According to DFT-HSE06, W8Cu4BiY3O32 [No. 5] has a computed band gap of 2.43 eV.
According to DFT-r2SCAN, the (20-21) surface plane of D019 Ir3W has a work function of 5.23 eV.
At the DFT-r2SCAN level, Sc4C2Se [Cmcm] shows a shear modulus of 78 GPa and a Young's modulus of 192 GPa.
According to DFT-r2SCAN, AlMn6Ge [No. 12] has a net magnetic moment of 0.00 μB/atom.
At the DFT-r2SCAN level, Mg6GeO8 [No. 225] shows a bulk modulus of 151 GPa.
At the DFT-r2SCAN level, La4Sb3S [No. 166] shows a shear modulus of 35 GPa and a Young's modulus of 87 GPa.
According to DFT-r2SCAN, CuHo2KSe4 [No. 63] has a volume of 25.2 Å³/atom. When it is measured, the volume is 25.16 Å³/atom (diffraction).
According to DFT-r2SCAN, La6P2Se3S [No. 12] has a formation energy of -2.20 eV/atom.
According to DFT-r2SCAN, SrMgPt [Pnma] has a formation energy of -0.79 eV/atom.
According to r²SCAN+rVV10, the (010) surface plane of IrRu2 [No. 63] has a work function of 4.90 eV.
At the r²SCAN+rVV10 level, the (11-1) surface plane of Ga2Cu2Te3Se [No. 5] shows a semilocal electron affinity of 4.16 eV and a semilocal ionisation energy of 4.84 eV.
At the DFT-r2SCAN level, the (111) surface plane of Co6Ge2Si [No. 38] shows a surface energy of 1.62 J/m2.
At the DFT-r2SCAN level, Ti3Cd2O8 [No. 12] shows a formation energy of -2.73 eV/atom.
According to DFT-r2SCAN, Nb8FeCa7F48 [No. 2] has a bulk modulus of 6 GPa.
At the the study of doping limits (r²SCAN, against HSE06's band edges) level, AgSb2S3Cl [P21/m] shows a n-type doping limit below the conduction-band bottom of 0.716 eV.
According to DFT-r2SCAN, Hf7Ba16GeO32 [No. 123] has a shear modulus of 61 GPa and a Young's modulus of 155 GPa.
At the DFT-r2SCAN level, the nickel interstitial in CuGe12Si16P3 [No. 1] shows a volume that one added Ni atom takes up of 9.4 Å³ and a change of the cell's net moment with one Ni atom added of 0.00 μB.
At the DFT-r2SCAN level, SnZr8Si7 [No. 2] shows a net magnetic moment of 0.00 μB/atom.
At the DFT-r2SCAN level, Mn4Li2N3 [No. 14] shows a density of 4.71 g/cm³, an energy above competing phases of 39 meV/atom, a cohesive energy of 3.91 eV/atom and a states at Fermi level of 0.28 per eV per atom.
According to DFT-r2SCAN, V3Ti [No. 71] has a shear modulus of 52 GPa and a Young's modulus of 136 GPa.
At the DFT-HSE06 level, Ga3GeCN3 [No. 6] shows a formation energy of -0.29 eV/atom.
At the DFT-r2SCAN level, ScZr2N2 [Immm] shows a density of 5.85 g/cm³, an energy above competing phases of 105 meV/atom, a cohesive energy of 6.59 eV/atom and a states at Fermi level of 0.58 per eV per atom.
According to DFT-r2SCAN, CuNiSc4 [No. 216] has a volume of 18.9 Å³/atom.
According to RPBE, the (112) surface plane of AlZn7La2 [No. 115] has an adsorption energy of N by RPBE of -0.71 eV.
According to DFT-r2SCAN, the (110) surface plane of Ni3La3Sb4 [No. 220] (no spin) has a surface energy of 0.87 J/m2.
At the DFT-r2SCAN level, the (010) surface plane of MoHf15O32 [No. 8] shows a surface energy of 1.47 J/m2.
According to DFT-HSE06, VBO4 [No. 82] has a computed least direct gap of 4.63 eV, a density of 2.38 g/cm³ and an energy above competing phases of -8 meV/atom.
At the DFT-r2SCAN level, Fe5YB2 [No. 123] (remark: the magnetic order is undecided) shows a largest atomic moment of 2.57 μB, a magnetisation of 0.30 T, a size of the spin polarisation at Fermi level of 12 % and a lead of parallel spins over the best other order of -3 meV per magnetic atom.
At the r²SCAN+rVV10 level, Ga5Sb3Te3 [No. 25] shows a bulk modulus of 41 GPa.
At the DFT-r2SCAN level, Ti2CCl2 MXene shows a formation energy of -1.60 eV/atom.
At the DFT-r2SCAN level, RuCaO3 [No. 62] shows an elongation of the equilibrium shape of 1.01, a flatness of the equilibrium shape of 1.02, a mean surface energy of the equilibrium shape of 1.44 J/m², a formation energy of a 5 nm particle of -1.948 eV per atom and a sphericity of the equilibrium shape of 0.96.
According to DFT-r2SCAN, IrMgO4 [No. 14] has a volume of 10.8 Å³/atom.